Computed values

WVS2Se2 (P3m1); mBEEF; net moment 0.17 μB/atom
AgCu2GaO4 (I-42m); PBEsol+U; net moment 0.25 μB/atom
HfRu2Cd (P4/mmm); HSE06; net moment 0.25 μB/atom
CrGe (P213), +1.5% biaxial strain in the (001) plane, other dimensions held; HISS; net moment 2.00 μB/atom
Fe2IrPb4RuSr2 (C222); LDA+SOC; net moment 0.43 μB/atom
Fe3Ge (Pm-3m), -3% uniaxial strain along [111]; HSE06; net moment 2.13 μB/atom; vs expt.: unstrained Fe3Ge (cubic L1_2 (ε1), Pm-3m): saturation moment per atom 1.65 μB (0 K)
S5Te3V3Zr (P3m1); HSE12s; net moment 0.33 μB/atom
AuInNi2 (P4/mmm), on the lattice of Pd2AuIn; PBEsol; net moment 0.00 μB/atom
AlMn (Pm-3m), -1.6% biaxial strain in the (110) plane; LDA; net moment 0.89 μB/atom
SrRuTeO6 (P312), at 5 GPa; r2SCAN; net moment 0.22 μB/atom
F6MnNbRb2 (Fm-3m); HSE06 (remark: doubtful: a reported test of magnetic order or of stability may not show what is said of it); net moment 0.20 μB/atom
Fe2NiSi (Imm2); r2SCAN; net moment 1.35 μB/atom; vs expt.: Fe2NiSi (inverse Heusler, Hg2CuTi type, F-43m): saturation moment per atom 1.025 μB (SQUID magnetometry)
FeCd2Ag (P4/mmm); HSE06 (remark: doubtful: the cells may differ in a second way, such as a distortion that only some of them made, so their differences needn't come from the stated change); net moment 0.77 μB/atom
Fe3RuSc4 (Im-3m); r2SCAN; net moment 0.68 μB/atom
Heusler TiCo2Al (Fm-3m), +1% uniaxial strain along [110]; LDA; net moment 0.18 μB/atom; vs expt.: unstrained TiCo2Al (L2_1, Fm-3m): saturation moment per atom 0.175 μB
MnO6Pd2Pt (Cmmm), +0.75% biaxial strain in the (001) plane; HSE06; net moment 0.50 μB/atom
Ba2LaO6Ru (R-3), -1.5% biaxial strain in the (0001) plane; LDA (remark: not the ground state); net moment 0.29 μB/atom
MoS8SnTiV (P2/m); r2SCAN+rVV10; net moment 0.20 μB/atom
Co2CrIn (I4/mmm); vdW-DF-cx; net moment 0.78 μB/atom; vs expt.: Co2CrIn (Fm-3m): saturation moment per atom 0.295 μB (at 4.2 or 5 K)
Fe3O5Sr2 (Cmmm), on the lattice of Sr2Cu3O5; PBEsol; net moment 0.94 μB/atom
Mn2Mo (I4/mmm); r2SCAN+rVV10 (remark: doubtful); net moment 1.64 μB/atom
Ba2FeLaO6 (Fm-3m); SCAN (remark: not the ground state); net moment 0.30 μB/atom
K2ScRuO6 (Amm2), on the lattice of K2TiRuO6; revTPSS; net moment 0.13 μB/atom
Co2GaGe (Fm-3m), +4.5% biaxial strain in the (001) plane; r2SCAN; net moment 0.38 μB/atom